Simulation summary

Within DFT (PBEsol), the barium ruthenium indium oxide Ba<sub>2</sub>RuInO<sub>6</sub> in Fm-3m (+1.5% biaxial strain in the (111) plane) (remark: not the ground state) is found to have a largest spin moment on one atom of 1.624 μB, an energy relative to the unstrained cell of 5.077 meV/atom and a mean in-plane stress, positive in tension of 3.906 GPa. Within DFT (r2SCAN), ZnCd<sub>3</sub>Te<sub>3</sub>Se in R3m is found to have a hole mass (harmonic mean over directions) of 0.242 m_e. wurtzite GaP in P6<sub>3</sub>mc was studied in DFT (r2SCAN), where its lattice constant a equals 3.842 Å, its lattice constant c equals 6.337 Å, its density equals 4.128 g/cm³, its mean distance to the nearest neighbour equals 2.358 Å and its mean distance from Ga to its 4 nearest neighbours equals 2.361 Å. Experiment gives GaP (P63mc) a = 3.839, c = 6.34 Å (nanostructure, powder X-ray diffraction). Experiment gives GaP (cubic, F-43m) a density of 4.138 g/cm³ (300 K). ScSH in P-6m2 was studied in mTASK, where its calculated band gap equals 2.02 eV. Within PET-OMAD-S (machine-learned potential), ordered Ga<sub>0.8</sub>Al<sub>0.2</sub>As in I-4 is found to have a volume of 22.8 Å³ per atom. Within SevenNet-l3i5 (machine-learned potential), the calcium hafnium lead oxide Ca<sub>3</sub>Hf<sub>2</sub>PbO<sub>9</sub> in P-3m1 is found to have a formation energy of -2.67 eV per atom. RbBiSTe in R3m was studied in DFT (r2SCAN), where its lowest optical phonon at the zone centre (negative if imaginary) equals 47.27 cm⁻¹, its mean lattice thermal conductivity at 300 K equals 1.057 W/(m K), its lattice thermal conductivity across the c axis at 300 K equals 1.180 W/(m K), its lattice thermal conductivity along the c axis at 300 K equals 0.811 W/(m K) and its mean lattice thermal conductivity at 300 K with a single isotope of each element equals 1.059 W/(m K). Within PET-OMat-S (machine-learned potential), the scandium hafnium nitride Sc<sub>2</sub>HfN<sub>3</sub> in P-3m1 (remark: without LO-TO splitting) is found to have a highest zone-center phonon frequency of 546 cm⁻¹.